Computed values

[r2SCAN+D3(BJ)] NbSe2 (Pa-3, cubic): average volume per atom = 21.5 A^3/atom [experiment: NbSe2 (P-6m2): volume = 22.24 Å³/atom (diffraction)]
[DFT (r2SCAN)] Ba2PdSe (R-3m): average volume per atom = 35.7 A^3/atom
[r2SCAN+rVV10] Pt6Ga8Si (R-3, rhombohedral): average volume per atom = 16.1 A^3/atom
[DFT (r2SCAN)] Ti2Sn (P63/mmc, hexagonal), +1.2% equibiaxial strain in (10-10): average volume per atom = 18.4 A^3/atom [experiment: unstrained Ti2Sn (P63/mmc): volume = 17.81 Å³/atom (diffraction)]
[PET-OMat-S (machine-learned potential)] SrHg2Sn2 (P21/m, monoclinic): average volume per atom = 29.6 A^3/atom
[HSEsol] Ti3Mo4 (I4/mmm): average volume per atom = 15.5 A^3/atom
[rev-vdW-DF2] Ir2Se3 (R-3m, rhombohedral): average volume per atom = 20.1 A^3/atom
[MACE-MPA-0 (machine-learned potential)] Cd5S4Se (I4/m, tetragonal), -2% uniaxial strain parallel to [001]: average volume per atom = 21.3 A^3/atom
[hybrid DFT (HSE06)] Rb2MgMnF6 (P4/mmm), +0.5% biaxial strain in the (001) plane (remark: not the ground state): average volume per atom = 14.6 A^3/atom
[DFT (PBEsol)] Pb2SnCdTe4 (R-3m, rhombohedral): average volume per atom = 31.1 A^3/atom
[PET-OMat-S+D3(BJ) (machine-learned potential)] Cd2Zn3S2Te3 (R3m, rhombohedral): average volume per atom = 26.9 A^3/atom
[DFT (PBEsol)] NiAu8 (I4/mmm, tetragonal), -2% uniaxial strain parallel to [100]: average volume per atom = 16.3 A^3/atom
[MACE-MPA-0 (machine-learned potential)] rhodochrosite (MnCO3) (R-3c), -1% uniaxial strain along [0001]: average volume per atom = 10.9 A^3/atom [experiment: unstrained MnCO3 (R-3c): volume = 10.29 Å³/atom (295 K, diffraction)]
[DFT (r2SCAN)] TiPd2 (I4/mmm, tetragonal): average volume per atom = 15.3 A^3/atom
[DFT (PBEsol)] rutile NbO2: average volume per atom = 11.7 A^3/atom [experiment: NbO2 (I41/a): volume = 11.69 Å³/atom (diffraction)]
[rVV10] C18H10I2N2O4 (P21/c): average volume per atom = 11.2 A^3/atom [experiment: volume = 12.44 Å³/atom (293 K, diffraction)]